Calculated properties

Within HSE06, cubic VInF3 (Pm-3m) (-3% biaxial strain in the (111) plane) is found to have an atomic volume of 14.5 A^3/atom.
trigonal Hf2NbC3 (P-3m1) was studied in MACE-MPA-0 (machine-learned potential), where its atomic volume equals 12.1 A^3/atom.
Within r2SCAN+rVV10, MoZrSnSe6 (R3) is found to have a wavenumber of the lowest-lying optical phonon at the Brillouin zone centre (negative if imaginary) of 44.53 cm-1.
Within HSE06, tetragonal TiAg2 (P4/nmm) (remark: doubtful) is found to have a D(E) averaged from about 0.2 eV below to about 0.2 eV above EF of 0.322 states/eV per atom.
Within MACE-MPA-0 (machine-learned potential), tetragonal Na2GaAlO4 (I-4) (remark: without LO-TO splitting) is found to have a maximum zone-center phonon frequency (no LO-TO splitting) of 732 cm-1.
Within HSE06, NbPt (P2/m) (on the lattice of NbCu) is found to have a calculated VBM–CBM gap of 0.00 eV. Measurements on unstrained NbPt (phase not stated) find a band gap of 0 eV (a metal, no gap).
Within PBEsol, rhombohedral In2Ga2PAs3 (R3m) (at 2 GPa) (remark: without LO-TO splitting) is found to have a maximum zone-center phonon frequency (no LO-TO splitting) of 329 cm-1.
rhombohedral ordered Cs0.5K0.5F (R-3m) was studied in SCAN+rVV10, where its atomic volume equals 22.1 A^3/atom.
tetragonal Ca2NiN2 (I4/mmm) was studied in r2SCAN, where its a-axis lattice constant equals 3.558 Å, its c lattice constant equals 12.07 Å, its density equals 3.628 g/cm^3 and its mean NN distance equals 2.027 Å. Measurements on it find a = 3.572, c = 12.194 Å (powder XRD).
Within SevenNet-l3i5 (machine-learned potential), orthorhombic Mg2Cd3Se2Te3 (Imm2) (at 8 GPa) is found to have an atomic volume of 28.2 A^3/atom.
cubic ZrRuFePb (F-43m) was studied in HSE06, where its isotropic shear modulus μ (Hill approximation) equals 106.2 GPa, its polycrystalline Young's modulus (Hill) equals 267.5 GPa, its c11 equals 312.2 GPa, its c12 equals 121.4 GPa, its c44 equals 114.1 GPa and its Poisson's ratio νH in the Hill approximation equals 0.259.
MgPb2SnSe4 (C2/m) was studied in LDA, where its calculated VBM–CBM gap equals 0.25 eV.